Computed values

We ran RPBE+D3 on GaAlP2 (space group #115) (-0.8% biaxial strain in the (100) plane) (remark: doubtful) and found that its me* is 0.30 m0. When ZrGeSi2O8 (space group #12) (at 8 GPa) is calculated with PBEsol, the me* is 0.95 m0. We ran MACE-MPA-0 (machine-learned potential) on TaSbO5 (space group #107) and found that its volume is 19 Å³ per atom. We ran PBEsol on Cu2ZrP2 (space group #164) (-2.4% uniaxial strain along [0001]) (remark: doubtful) and found that its uniaxial normal stress (compression negative) is -4.895 GPa. We ran LDA on ScAlN2 (space group #164) (remark: doubtful: it includes the strain energy of another functional's geometry) and found that its formation energy from the elements is -2.1 eV/atom. When InGa3Al2N6 (space group #6) (-1% uniaxial strain along [010]) is calculated with r2SCAN, the me* is 0.20 m0. When an ultrathin sheet of TaWS2Se2 (+1% biaxial strain in its plane) is calculated with PW91, the DOS within ~0.2 eV of EF is 0.440 states/eV per atom. We ran HSE06@PBE on Mo4Te7S (space group #8) (+1.5% biaxial strain in the (001) plane) and found that its computed direct band gap is 1.256 eV. We ran PBE on Ba2TiSi2O8 (space group P4bm) (+4.5% biaxial strain in the (001) plane) and found that its volume is 16 Å³ per atom. Measurements on unstrained Ba2TiSi2O8 (P4bm) find a volume of 14.54 Å³/atom (diffraction). We ran AM05 on GaAl4P5 (space group #82) (remark: doubtful) and found that its me* is 0.33 m0. When NaAuSe (space group P4/nmm) is calculated with PBEsol, the lowest optical phonon frequency at Γ (imaginary shown as negative) is -86.73 1/cm. We ran r2SCAN on TiMo (space group #221) and found that its mass density is 7.621 g cm⁻³, its mean NN distance is 2.730 angstrom, its a is 3.153 angstrom and its shortest Mo nearest-neighbor distance is 2.730 angstrom. We ran PBE on rock-salt AlAs (space group Fm-3m) and found that its DOS within ~0.2 eV of EF is 0.395 states/eV per atom and its mean carrier speed at the Fermi energy is 7.507 10⁵ m/s. When silver pyrovanadate (space group #164) is calculated with HSE06, the computed electronic band gap is 2.1 eV. We ran LDA on Mg4H7F (space group Amm2) and found that its orientationally averaged effective hole mass (harmonic average) is 1.256 m0. We ran HSE06 on BaPbTi2O6 (space group #123) and found that its computed direct band gap is 3.199 eV. When cubic rubidium trifluoromanganate is calculated with LDA (remark: doubtful), the orientationally averaged effective hole mass (harmonic average) is 2.498 m0. When MgZn5O6 (space group #146) is calculated with PBE+D3(BJ), the me* is 0.19 m0. When ZnHgAsBr (space group #156) is calculated with PBE, the mass density is 6.074 g cm⁻³, the mean NN distance is 2.587 angstrom, the a is 4.253 angstrom, the lattice parameter c is 7.343 angstrom and the average distance from the Zn site to its 4 nearest neighbors is 2.571 angstrom. We ran PBE on an ultrathin sheet of WMoTe4 and found that its lowest optical phonon frequency at Γ (imaginary shown as negative) is 70.85 1/cm. We ran PBE on PbSiC2 (space group #160) (-1% biaxial strain in the (0001) plane) and found that its me* is 0.26 m0. When hexagonal lutetium disilicide (+1.5% biaxial strain in the (0001) plane, other dimensions held) is calculated with PBE+D3, the DOS within ~0.2 eV of EF is 0.525 states/eV per atom, the mean carrier speed at the Fermi energy is 7.086 10⁵ m/s, the E_strain is 4.546 meV per atom and the mean in-plane stress (negative in compression) is 3.317 GPa. When ZnCd3O4 (space group #221) is calculated with PBE, the a is 4.697 angstrom, the mass density is 7.479 g cm⁻³ and the mean NN distance is 2.348 angstrom. When InGaO3 (space group R32) (+1% biaxial strain in the (0001) plane) is calculated with PET-MAD-S 1.6 (machine-learned potential), the E_strain is 2.773 meV per atom and the mean in-plane stress (negative in compression) is 3.942 GPa. When TiMo2SnS8 (space group #12) (+0.75% uniaxial strain along [100]) is calculated with PBEsol, the first-shell Mo bond distance (max.) is 2.412 angstrom and the strain averaged over the two transverse directions is -0.147 %. We ran r2SCAN on AgIn (space group #12) and found that its volume is 21 Å³ per atom. We ran r2SCAN on Ge3Hf3N8 (space group #174) and found that its orientationally averaged effective hole mass (harmonic average) is 1.374 m0. When PbCdCl4 (space group P4/mmm) is calculated with TPSS, the computed electronic band gap is 2.3 eV. When Li2TaNbO6 (space group #146) (+1.6% biaxial strain in the (0001) plane) is calculated with AM05, the volume is 11 Å³ per atom. We ran RPBE on rammelsbergite (nickel diarsenide) and found that its volume is 17 Å³ per atom. In the lab, it shows a volume of 16.29 Å³/atom (diffraction). When seifertite (silicon(IV) oxide) (space group #60) is calculated with PBE, the computed electronic band gap is 5.3 eV. As measured, SiO2 (hexagonal, P3121) has a band gap of 8.9 eV (direct). We ran PBEsol on Si6CGe5 (space group #156) (+1.5% biaxial strain in the (0001) plane) and found that its volume is 20 Å³ per atom.